{"formula": "Mn3CoIr2Si6", "sg": "C2/m", "xc": "BEEF-vdW", "average volume per atom [Å3/atom]": 11.7}
{"formula": "InAl3BP5", "sg": "Cm", "xc": "PBEsol", "average volume per atom [Å3/atom]": 19.6}
{"formula": "Mg4Sn3", "sg": "Immm", "xc": "MACE-MPA-0 (machine-learned potential)", "average volume per atom [Å3/atom]": 23.8}
{"formula": "bismuth(III) bromide", "sg": "P21/c", "xc": "r2SCAN+D3(BJ)", "average volume per atom [Å3/atom]": 35.7, "expt.": "BiBr3 (C2/m): volume = 36.37 Å³/atom (diffraction)"}
{"formula": "Pd2Hf3Si4", "sg": "C2/m", "xc": "HSE06", "average volume per atom [Å3/atom]": 16.2}
{"formula": "LaNiAu2", "sg": "Cmcm", "xc": "PBEsol", "average volume per atom [Å3/atom]": 19.1}
{"formula": "D03 Fe3Ge", "xc": "PET-OMat-S (machine-learned potential)", "average volume per atom [Å3/atom]": 11.6, "expt.": "Fe3Ge (P63/mmc): volume = 12.21 Å³/atom (diffraction)"}
{"formula": "MnFeZnAl", "sg": "Pmmm", "xc": "r²SCAN", "average volume per atom [Å3/atom]": 13.1}